Simulation summary

Within PET-OMat-S (machine-learned potential), orthorhombic BaMg2Sb2 [Cmc21, #36] is found to have an E_f of -0.68 eV/atom.
Within GGA-PBEsol, CuF2 [P42/mnm] (+1.2% biaxial strain in the (001) plane) is found to have a density of states N(E) averaged over approximately E_F ± 0.2 eV of 0.386 states/eV per atom, a spin polarisation near the Fermi level of -98.35 %, a highest spin moment of any atom of 0.731 μ_B, a strain energy of 0.509 meV/atom and a ⟨σ_∥⟩ (tension positive) of 0.680 GPa. In experiments on unstrained CuF2 (monoclinic distorted rutile, P21/c), the ordered moment is 0.75 μB (for Cu, neutron powder diffraction).
Within MACE-MPA-0 (machine-learned potential), rhombohedral ordered Sc0.5Ga0.5N [R-3m, #166] is found to have a bulk modulus K of 195 GPa.
Within MACE-MPA-0+D3(BJ) (machine-learned potential), monoclinic SnSSe [P21/m, #11] ((100) plane strained biaxially by +1.6%) is found to have a strain energy of 5.151 meV/atom and a ⟨σ_∥⟩ (tension positive) of 2.084 GPa.
LiFeNbO4 [Imma] (+2.4% uniaxial strain along [100], other dimensions held) was studied in PET-OMat-S (machine-learned potential), where its strain energy equals 2.444 meV/atom and its σ_uniaxial (tensile > 0) equals 2.619 GPa.
Within PET-OMat-S (machine-learned potential), rhombohedral ZrNbH4 [R-3m, #166] is found to have an E_f of -0.41 eV/atom.
tetragonal Ag2PdPbO4 [I-4m2, #119] (at 1.5 gigapascals) was studied in GGA-PBE, where its volume per atom equals 14.1 A^3/atom.
Within SevenNet-l3i5 (machine-learned potential), trigonal TaMoC2 [P-3m1, #164] is found to have a bulk modulus K of 262 GPa.
C15 TiCo2 [Fd-3m, #227] was studied in revTPSS, where its volume per atom equals 11.7 A^3/atom. In the lab, TiCo2 (Fd-3m) shows a volume of 12.55 Å³/atom (diffraction).
monoclinic Ag3Cu3Sn2 [Pm, #6] ((100) plane strained biaxially by +2%) was studied in GGA-PBE, where its longest Sn bond length in the first coordination shell equals 3.039 Å and its strain perpendicular to the (100) plane equals -2.831 %.
tetragonal Cu3Mg2CdP4 [P-42m, #111] was studied in PET-OMat-S (machine-learned potential), where its volume per atom equals 18.4 A^3/atom.
tetragonal MnPtAl4 [I4/mmm, #139] was studied in GGA-PBE, where its mass per unit volume equals 5.908 g/cm³, its mean nearest-neighbour (NN) spacing equals 2.541 Å, its a equals 6.025 Å, its length of lattice vector c equals 5.543 Å and its mean distance d_avg of the 10 nearest atoms from the Pt site equals 2.587 Å.